Computed values

We ran HSE06 on scheelite-type VYO<sub>4</sub> (biaxial ε<sub>∥</sub> = -1.2%, (100) plane) and found that its volume per atom is 11.6 Å³ per atom. Measurements on unstrained VYO4 (I41/amd) find a volume of 13.28 Å³/atom (diffraction). When TiSn2PtS8 (Cm) (at 1 GPa) is calculated with r²SCAN+rVV10, the volume per atom is 20.6 Å³ per atom. When cubic Al<sub>4</sub>ZnY (F-43m) is calculated with mBEEF, the volume per atom is 19.0 Å³ per atom. When orthorhombic W<sub>3</sub>Ta<sub>2</sub>C<sub>2</sub>N<sub>3</sub> (Amm2) (biaxial ε<sub>∥</sub> = -1.5%, (010) plane) is calculated with r²SCAN, the volume per atom is 10.3 Å³ per atom. When monoclinic GaCaP<sub>2</sub>O<sub>8</sub> (C2/m) is calculated with GGA-PBEsol, the volume per atom is 12.0 Å³ per atom. We ran GGA-PBEsol on rhombohedral Co<sub>2</sub>VSi<sub>3</sub> (R3m) (+0.5% uniaxial strain parallel to [0001]) and found that its volume per atom is 12.8 Å³ per atom. When rhombohedral Al<sub>8</sub>Y<sub>3</sub>Ca (R3m) is calculated with r²SCAN, the volume per atom is 20.4 Å³ per atom. We ran r²SCAN on tetragonal Ir<sub>5</sub>Sc<sub>4</sub>Y (P4/mmm) and found that its volume per atom is 17.3 Å³ per atom. We ran MACE-MPA-0 (machine-learned potential) on InGa6N4As3 (R3m) (+1% biaxial strain in the (0001) plane) and found that its volume per atom is 17.3 Å³ per atom. We ran r²SCAN-L on fluorite-type LaH<sub>2</sub> (Fm-3m) and found that its volume per atom is 14.9 Å³ per atom. Measurements on it find a volume of 15.17 Å³/atom (diffraction). We ran LDA on cubic CuFe<sub>4</sub>Hf (F-43m) and found that its volume per atom is 11.9 Å³ per atom. When monoclinic Sn<sub>3</sub>Y<sub>2</sub>Si<sub>2</sub> (C2/m) is calculated with LDA, the volume per atom is 22.0 Å³ per atom.